compound & symmetry & experimental value & theory & mean atomic volume [Å3/atom] \\
\hline
AgBiP2Se6 & P-31c & AgBiP2Se6 (R-3): volume 25.30 Å³/atom (293 K, diffraction) & r²SCAN+rVV10 & 26.0 \\
LiFePO$_{4}$ (LFP) & P4/n, no. 85 & LiFePO4 (Pnma): volume 10.39 Å³/atom (293 K, diffraction) & r²SCAN+U+rVV10 & 13.8 \\
InCsF$_{3}$ & Fm$\bar{3}$m, no. 225 & - & r2SCAN & 20.7 \\
Mg$_{7}$Y$_{2}$S$_{10}$ & Cm, no. 8 & - & HSE06 & 19.8 \\
Ca$_{3}$PN & Pnma, no. 62 & Ca3PN (Pm-3m): volume 21.16 Å³/atom (diffraction) & r²SCAN+rVV10 & 20.6 \\
CeB$_{3}$C$_{3}$ & Pm$\bar{3}$n, no. 223 & - & r2SCAN & 8.3 \\
SrCaNb2O6 & Pmn21 & - & r2SCAN & 12.7 \\
RhK$_{4}$O$_{4}$ & I4/m, no. 87 & - & r2SCAN & 18.2 \\
Zn$_{4}$RbAs$_{3}$ & P4/mmm, no. 123 & volume 22.52 Å³/atom (200 K, diffraction) & r²SCAN+rVV10 & 21.9 \\
CrInCs$_{2}$Cl$_{6}$ & Fm$\bar{3}$m, no. 225 & - & r²SCAN+U & 30.2 \\
Cs$_{2}$P$_{4}$S$_{11}$ & C2, no. 5 & - & r²SCAN+rVV10 & 26.4 \\
CsCu2IBr2 & Cmcm & - & r2SCAN & 31.3 \\